DFT results

Q: What does DFT (r2SCAN) give for a (110)-oriented surface of Ta-Sn compound Ta₈Sn (I4/mmm) (13.9 Å thin film)?
A: The calculated band gap is 0.00 eV.

Task: estimate the hybrid DFT (HSE06) result for Fe₂P₂O₇ (ferrous pyrophosphate) (P2₁/c).
Answer: calculated band gap 3.99 eV

Task: estimate the DFT (r2SCAN) result for scheelite-type strontium molybdate (I4₁/a).
Answer: calculated band gap 4.12 eV

Task: estimate the hybrid DFT (HSE06) result for a (100)-oriented film of barium silver antimonide (BaAgSb) (≈7-Å-thick layer, indices in the ordered crystal's lattice basis).
Answer: calculated band gap 0.00 eV

Q: What does DFT (r2SCAN) give for Ba5Nb4O15 (P-3m1)?
A: The calculated band gap is 3.19 eV.
In the lab, it shows an optical gap of 3.91 eV (at an unstated temperature, from the onset of diffuse reflectance, on a powder).

Task: estimate the hybrid DFT (HSE06) result for PdCs₂I₂Cl₄ (100) (I4/mmm) (12.1 Å thin film).
Answer: calculated band gap 1.94 eV

Q: What does hybrid DFT (HSE06) give for the Mg-Y-Sc compound MgY₂Sc (P4mm)?
A: The calculated band gap is 0.00 eV.

Q: What does hybrid DFT (HSE06) give for a (112̄0)-oriented film of vanadium iridium carbide (V₂IrC) (≈7-Å-thick layer, indices in the ordered crystal's lattice basis)?
A: The calculated band gap is 0.00 eV.

Q: What does HISS give for a (100)-oriented surface of hafnium cobalt silicide (HfCoSi) (P4/nmm) (5.5 Å thin film)?
A: The calculated band gap is 0.00 eV.

Task: estimate the DFT (r2SCAN) result for a (100)-oriented surface of niobium tungsten boride (NbWB) (Cmcm) (9.7 Å thin film).
Answer: calculated band gap 0.00 eV

Task: estimate the DFT-PBEsol result for a (100)-oriented surface of scandium niobium silicide (ScNbSi) (I4/mmm) (7.7 Å thin film).
Answer: calculated band gap 0.00 eV

Q: What does DFT (LDA) give for beryllium cadmium tin phosphide (BeCdSn₂P₄) (I4̄)?
A: The calculated band gap is 0.72 eV.

Q: What does hybrid DFT (HSE06) give for GaAl3AsSb3 (P3m1)?
A: The calculated band gap is 0.20 eV.

Task: estimate the HSEsol result for a (101)-oriented surface of Y-Sc-Ag compound Y₃ScAg₂ (P4/mmm) (13.6 Å thin film).
Answer: calculated band gap 0.00 eV

Task: estimate the HISS result for ScCoFeGe2 (I-4m2).
Answer: calculated band gap 0.00 eV

Q: What does r2SCAN+D4 give for Cu₂SiS₃ (110) (Cmc2₁) (5.4 Å thin film)?
A: The calculated band gap is 0.95 eV.
In the lab, bulk Cu2SiS3 (phase not stated) shows a band gap of 2.56 eV.

Task: estimate the hybrid DFT (HSE06) result for a (311)-oriented surface of Pt (platinum) (7.1 Å thin film).
Answer: calculated band gap 0.00 eV
In experiments on bulk Pt (Fm-3m), the band gap is 0 eV (a metal, no gap).

Task: estimate the HSE06+D3 result for an isolated sheet of InSiTe₃ (P3̄1m) (1L).
Answer: calculated band gap 1.49 eV

Q: What does TASK give for PdNiPt₂Hf₄Ge₄ (Cm)?
A: The calculated band gap is 1.00 eV.

Q: What does DFT (r2SCAN) give for a (110)-oriented film of W-Pt-Pd compound W₂PtPd₃ (≈9-Å-thick layer with the outermost Pd substituted by Ni, indices in the ordered crystal's lattice basis)?
A: The calculated band gap is 0.00 eV.

Q: What does hybrid DFT (HSE06) give for the (11-20) surface of SrTiO3 (R-3) (10.7 Å film)?
A: The calculated band gap is 5.22 eV.
Measurements on bulk SrTiO3 (perovskite, Pm-3m) find a band gap of 3.25 eV (indirect).

Q: What does hybrid DFT (HSE06) give for ScSbO₄ (P2₁/c)?
A: The calculated band gap is 4.02 eV.

Task: estimate the hybrid DFT (HSE06) result for a (010)-oriented film of Cu₃GeO₄ (≈11-Å-thick layer with the outermost O substituted by S, indices in the ordered crystal's lattice basis).
Answer: calculated band gap 0.00 eV

Q: What does HISS give for a (100)-oriented film of Na₃H₂I (≈9-Å-thick layer, indices in the ordered crystal's lattice basis)?
A: The calculated band gap is 4.75 eV.

Task: estimate the hybrid DFT (HSE06) result for In2GaSb3 (C2/m).
Answer: calculated band gap 0.00 eV

Task: estimate the DFT (r2SCAN) result for a (110)-oriented surface of Ta-Mo-Fe compound Ta₂MoFe (Fm3̄m) (4.4 Å thin film).
Answer: calculated band gap 0.00 eV

Task: estimate the hybrid DFT (HSE06) result for a (100) film of CaAl2Te4 (about 12 Å thick (on the ordered crystal's own axes)).
Answer: calculated band gap 2.37 eV

Q: What does r2SCAN+rVV10 give for barium copper oxide (Ba₂Cu₃O₅) (Immm)?
A: The calculated band gap is 0.00 eV.

Q: What does M05-2X give for Sc₂Ge₂O₇ (scandium pyrogermanate) (P2₁/c)?
A: The calculated band gap is 9.53 eV.

Task: estimate the HISS result for a (112̄0)-oriented surface of strontium vanadium zinc fluoride (SrVZnF₆) (P312) (10.8 Å thin film).
Answer: calculated band gap 3.74 eV

Q: What does optB88-vdW give for a (101̄0)-oriented surface of palladium rhodium selenide (PdRhSe₃) (R3̄) (7.3 Å thin film)?
A: The calculated band gap is 0.00 eV.

Q: What does r2SCAN+SOC give for a (112̄0)-oriented surface of scandium hafnium phosphide (ScHfP₂) (R3̄m) (12.9 Å thin film)?
A: The calculated band gap is 0.00 eV.